Calculations on SnGe (P6₃/mmc) with LDA+SOC yield a near-Fermi-level density of states (DOS, window half-width ≈ 0.2 eV) of 0.502 states/eV per atom and an average vF of 9.875 10⁵ m/s. With PBEsol, we obtain for CuAu-ordered GaAlAs2 (P-4m2) (+1% biaxial strain in the (001) plane) a strain energy of 1.488 meV atom⁻¹ and a mean in-plane stress σ∥ (positive = tensile) of 1.069 GPa. Measurements on unstrained ZnS (8-layer polytype, P63mc) find a volume of 19.71 Å³/atom (diffraction). With LDA, we obtain for 8H-ZnS (uniaxially strained by +4.5% along [0001]) a V/N of 19 Å³ per atom. Measurements on unstrained ZrO2 (phase not stated) find a band gap of 5.8 eV (indirect). With PBE+SOC, we obtain for ZrO₂ (Fm-3m) (at the lattice parameters of CeO₂) a theoretical band gap of 2.7 eV. In experiments on BaMg4Si3 (P4/mmm), a = 4.612 Å. With PBEsol, we obtain for BaMg₄Si₃ (P4/mmm) a unit-cell parameter a of 4.584 Å, a c-axis lattice parameter of 8.547 Å, a theoretical density of 2.948 g cm⁻³ and an average nearest-neighbor distance ⟨dNN⟩ of 2.754 Å. With PBE, we obtain for Sn₄SiGe₃ (P3m1) a V/N of 29 Å³ per atom. With PBE, we obtain for BaCoSb (Pnma) a net magnetization of 0.5 μ_B/atom. Calculations on a sheet of MoS₂ (+1.6% in-plane uniaxial strain perpendicular to the shortest lattice vector) with LDA yield a strain energy of 3.067 meV atom⁻¹ and an in-plane uniaxial stress (+ tensile, − compressive) of 2.121 N/m. With HSE03, we obtain for AlI₃O₉ (P6₃) a theoretical smallest direct gap of 4.367 eV. With MACE-MPA-0 (machine-learned potential), we obtain for Y₂TaNbO₈ (C2) a modulus of rigidity (Hill average) of 62.58 GPa and a VRH-averaged elastic modulus E of 163.6 GPa. Measurements on unstrained CsI (phase not stated) find a band gap of 6.2 eV (Tl-activated, approximate). Calculations on NaCl-type CsI ((001) biaxial strain, ε = +3%) with PBE yield a theoretical band gap of 3.9 eV. Experiment gives unstrained LaS (Fm-3m) a Debye temperature of 276 K (calorimetric, low-temperature specific heat). With PBE, we obtain for LaS (Fm-3m) (at the lattice parameters of LaSe) a stiffness matrix element C44 of 19.23 GPa, a Poisson's ratio (Hill) of 0.256, a longitudinal wave speed cL in a polycrystal of 4.117 km/s, a vt (polycrystal) of 2.357 km/s and a Debye characteristic temperature from elastic data of 254.7 K. With MACE-MPA-0 (machine-learned potential), we obtain for MgHg₅S₃Se₃ (Pm) a frequency of the lowest Γ-point optical mode (negative values denote imaginary frequencies) of 18.51 cm-1. Calculations on In₂AlP₃ (Imm2) with PET-MAD-S 1.6 (machine-learned potential) yield a V/N of 24 Å³ per atom. With PBEsol, we obtain for RuPdGeSi (P2₁) an E_form of -0.5 eV atom⁻¹. In experiments on unstrained Ba2Zr6BCl17 (I4/m), the volume is 25.01 Å³/atom (diffraction). Calculations on Ba₂Zr₆BCl₁₇ (I4/m) ((110) biaxial strain, ε = -1.2%) with PBEsol yield a V/N of 24 Å³ per atom. With PBEsol, we obtain for BaCrSb₂ (I4/mmm) (uniaxially strained by -1.5% along [001]) a V/N of 28 Å³ per atom. Calculations on Ga3Al2InN6 (P31m) with LAK yield an average electron effective mass of 0.23 m_e. Measurements on CsPbI3 (Pnma) find a volume of 44.51 Å³/atom (295 K, diffraction). Calculations on cubic perovskite CsPbI₃ with PBEsol yield a V/N of 49 Å³ per atom. With RPBE, we obtain for Ag₂InGaO₄ (P2/m) (remark: doubtful: the gap is so narrow that the bands may be inverted) a hole conductivity effective mass (directional harmonic mean) of 0.801 m_e. When Cu (Fm-3m) is measured, the volume is 11.81 Å³/atom (diffraction). With PBE, we obtain for Cu (Fm-3m) a V/N of 12 Å³ per atom. Calculations on BaCaTi₂O₆ (P4/mmm) (uniaxially strained by +1% along [110]) with r2SCAN (remark: doubtful) yield a hole conductivity effective mass (directional harmonic mean) of 1.215 m_e. In experiments on NiSi (Pnma), the volume is 12.15 Å³/atom (diffraction). Calculations on NiSi (P63/mmc) (started as wurtzite) with PBE yield a V/N of 16 Å³ per atom. With PET-OMAD-S (machine-learned potential), we obtain for Ag₃Cu₃Sn₂ (Pm) (uniaxially strained by +1.5% along [010]) a V/N of 16 Å³ per atom.